Experimentally, Fe2AgS3 (P21/c) has a volume of 20.59 Å³/atom (diffraction). According to r²SCAN, Fe2AgS3 in P2_1/c has an atomic volume of 20.6 Å^3/atom.
According to r²SCAN, RhNi3S6 in R3 has an atomic volume of 15.4 Å^3/atom.
At the r²SCAN level, CuLi6F12 in R-3 shows an atomic volume of 9.9 Å^3/atom.
According to r²SCAN, ordered Sr0.25Ca0.75 in Pmm2 has an atomic volume of 46.4 Å^3/atom.
At the r2SCAN+rVV10 level, NpTl3Ge2Se6 in C2/m shows an atomic volume of 26.9 Å^3/atom.
According to r²SCAN, Zr2NiSi in Amm2 has an atomic volume of 17.4 Å^3/atom.
According to r2SCAN+rVV10, SnCd2Cl8 in I-42m has an atomic volume of 29.2 Å^3/atom.
In the lab, HfB2 (P6/mmm) shows a volume of 9.90 Å³/atom (diffraction). According to r²SCAN, hexagonal HfB2 has an atomic volume of 9.9 Å^3/atom.